DFT results

| crystal | symmetry | case | method | remark | result | measured |
|---|---|---|---|---|---|---|
| ordered W0.5Mo0.5SeTe | P3m1, #156 | - | optB88-vdW | doubtful | mean electron effective mass 0.59 electron masses | - |
| RuWO5 (ruthenium tungsten oxide) | Amm2, #38 | - | PET-OMat-S (machine-learned potential) | - | volume 13.4 Å³ per atom | - |
| FeTaO4 | Cmm2 | - | PET-OMat-S (machine-learned potential) | not the ground state | volume 11.5 Å³ per atom | - |
| HfSnSe4 (hafnium tin selenide) | R-3m, #166 | - | PET-OMAD-S (machine-learned potential) | - | formation energy -0.63 eV per atom | - |
| FeSi-type ruthenium monosilicide | P213, #198 | - | PET-MAD-S 1.6 (machine-learned potential) | without LO-TO splitting | highest zone-center phonon frequency 403 cm⁻¹ | - |
| MoSi2-type Au2Al | - | uniaxial ε_[001] = -3%, ε⊥ = 0 | EAM (force field) | - | energy relative to the unstrained cell 7.008 meV/atom; uniaxial stress, positive in tension -4.652 GPa | - |
| LiAuO | I4/mmm | - | PBE+D3 | - | mean electron effective mass 0.59 electron masses | - |
| HfGeSiO6 | P2 | - | CHGNet 0.3.0 (machine-learned potential) | - | volume 18.3 Å³ per atom | - |
| Ca-Mn-Bi compound CaMnBi2 | P4/nmm, #129 | biaxially strained by -1% in the (110) plane | PET-OMat-S (machine-learned potential) | - | volume 27.5 Å³ per atom | unstrained CaMnBi2 (P4/nmm): volume 28.05 Å³/atom (diffraction) |
| Y-Ti-Co-Ni compound YTiCoNi | Pmc21, #26 | - | PW91 | - | density of states within about 0.2 eV of the Fermi level 0.933 states/eV per atom | - |
| GaInO3 | R3c | +3% biaxial strain in the (0001) plane | WC | - | mean electron effective mass 0.13 electron masses | - |
| body-centered cubic niobium | - | - | revPBE | - | density of states within about 0.2 eV of the Fermi level 1.541 states/eV per atom; mean Fermi velocity 5.522 10⁵ m/s | - |
| SnMoS2Se2 | P-6m2, #187 | biaxially strained by +3% in the (0001) plane | rev-vdW-DF2 | - | lattice constant a 3.564 Å; lattice constant c 12.16 Å; density 5.419 g/cm³; mean distance to the nearest neighbour 2.614 Å; shortest distance from Sn to its first shell of neighbours 2.624 Å; longest distance from Sn to its first shell of neighbours 2.624 Å | - |
| Ru-Cu-Al compound RuCuAl4 | P4/mmm, #123 | biaxially strained by +0.75% in the (110) plane | PBEsol | - | strain normal to the (110) plane -0.770 % | - |
| cobalt arsenide (CoAs) | P63/mmc, #194 | - | LDA | - | density of states within about 0.2 eV of the Fermi level 0.597 states/eV per atom; mean Fermi velocity 5.027 10⁵ m/s | - |
| ordered MgSn0.5Ge0.5O3 | Cm, #8 | - | PBEsol | - | volume 11.8 Å³ per atom | - |
| W4S3Se5 | P3m1 | -2% biaxial strain in the (0001) plane | PBE+D3(BJ) | - | calculated band gap 0.76 eV | - |
| InVAs2I2 | Cm, #8 | - | vdW-DF-cx | - | net magnetic moment 0.14 μB per atom | - |
| ordered SrZrS0.5Se2.5 | Amm2, #38 | - | PBE | - | density 4.675 g/cm³; mean distance to the nearest neighbour 2.749 Å; lattice constant a 6.371 Å; lattice constant b 7.072 Å; lattice constant c 12.37 Å; mean distance from the Sr site to its 12 nearest neighbours 3.664 Å | - |
| Ga2BAs3 | Imm2, #44 | biaxially strained by -1% in the (010) plane | LDA | without LO-TO splitting | highest zone-center phonon frequency 621 cm⁻¹ | - |
| NaAsS2 | R-3m, #166 | at 4.5 GPa | MACE-MPA-0 (machine-learned potential) | - | volume 19.1 Å³ per atom | NaAsS2 (P21/c) at ambient pressure: volume 23.00 Å³/atom (diffraction) |
| LiAlNi4Se8 (lithium aluminum nickel selenide) | F-43m, #216 | - | revPBE | - | volume 20.0 Å³ per atom | - |
| TaVSe5 (tantalum vanadium selenide) | Pmc21, #26 | - | PBEsol | - | formation energy -0.33 eV per atom | - |
| ordered InGa0.5Al0.5O3 | R3, #146 | uniaxially strained by +1.5% along [11-20] | PBE+D3(BJ) | - | calculated smallest direct gap 2.175 eV | - |
| potassium trifluoroargentate(II) (KAgF3) | I4/mcm, #140 | - | PBE | - | calculated band gap 0.00 eV | - |
| CdPbSSe | R3m | +1.6% biaxial strain in the (0001) plane | CHGNet 0.3.0 (machine-learned potential) | - | volume 25.5 Å³ per atom | - |
| TaSi2C3 | P3m1, #156 | biaxially strained by -1.6% in the (0001) plane | r2SCAN | - | calculated band gap 0.00 eV | - |
| ordered Hf0.6Zr0.4Se2 | P-3m1, #164 | - | r²SCAN+rVV10 | - | volume 25.4 Å³ per atom | - |
| ReMoO6 (rhenium molybdenum oxide) | P4/mmm, #123 | - | PET-OMat-S (machine-learned potential) | - | shear modulus (Hill average) 132.8 GPa; Young's modulus (Hill average) 329.8 GPa; elastic constant C11 563.1 GPa; elastic constant C12 45.91 GPa; elastic constant C13 38.03 GPa; elastic constant C33 545.6 GPa | - |
| ScBSb2 | Amm2, #38 | - | LDA | - | density of states within about 0.4 eV of the Fermi level 0.505 states/eV per atom | - |
| Au-Pd-In-Sn compound Au4PdIn2Sn | Pmm2, #25 | - | PBEsol | - | density of states within about 0.2 eV of the Fermi level 0.315 states/eV per atom | - |
| Bi2FeAlO6 (bismuth iron aluminum oxide) | R3, #146 | - | rSCAN | doubtful: it includes the strain energy of another functional's geometry | formation energy -1.92 eV per atom | - |